Computed values

DFT-r2SCAN gives SmFe2Al (Pmma, #51) (remark: 4f levels left out) a calculated band gap of 0.0 eV.
DFT-r2SCAN gives a (311)-oriented cubic Laves phase ThRu$_2$ surface a surface energy per unit area of 1.8 J/m².
DFT-r2SCAN gives monoclinic SrY$_2$F$_8$ (C2/m, no. 12) a shear modulus G of 27 GPa and a tensile modulus of 73 GPa.
When NbN0.75 (alloy, γ, I4/mmm) is measured, the density is 8.32 g/cm³ (pycnometric). DFT-r2SCAN gives tetragonal Nb$_4$N$_3$ a density ρ of 8.25 g/cc, a signed distance to the hull of all other phases (positive above) of 80 meV per atom, a cohesive energy of 6.86 eV per atom and a density of states at the Fermi energy of 0.35 per eV per atom.
DFT-r2SCAN predicts that PrOs (Pnma) has an atomic volume of 26 Å³ per atom.
DFT-r2SCAN predicts that the (121) surface of Ba2Sb2O7 (Imma) (remark: may be polar) has a surface energy per unit area of 1.2 J/m².
DFT-r2SCAN predicts that monoclinic Rb$_2$KAlO$_3$ (C2/m, no. 12) has an atomic volume of 19 Å³ per atom.
r2SCAN+U predicts that V2WO6 (P42/mnm) has a bulk modulus B$_0$ of 226 GPa.
r2SCAN+rVV10 predicts that defect chalcopyrite ZnIn$_2$Se$_4$ has a total magnetic moment per atom of 0.0 μB per atom.
Experiment gives K3Sb (Fm-3m) a volume of 38.29 Å³/atom (diffraction). r2SCAN+rVV10 predicts that cubic K$_3$Sb has an atomic volume of 37 Å³ per atom.
r2SCAN+rVV10 predicts that a (101)-oriented PtS-type PtO surface has a WF of 5.6 eV.
r2SCAN+rVV10 predicts that monoclinic La$_2$NiGa (P2$_1$/m, no. 11) has a ΔH$_f$ of -0.5 eV per atom.
derived from AFQMC on cohesion (with the RPA's size correction) gives tetragonal Hg$_3$CdS$_4$ (I$\bar{4}$2m, no. 121) a correlation part of the cohesive energy of 1.20 eV per atom.
r2SCAN+rVV10 predicts that rhombohedral BiSbTe$_3$ (R3m, no. 160) has a total magnetic moment per atom of 0.0 μB per atom.
DFT-r2SCAN gives AgAu3In (P21/m) a shear modulus G of 17 GPa and a tensile modulus of 49 GPa.
r2SCAN+rVV10 gives TaNiTe2 (Pmna) a total magnetic moment per atom of 0.0 μB per atom.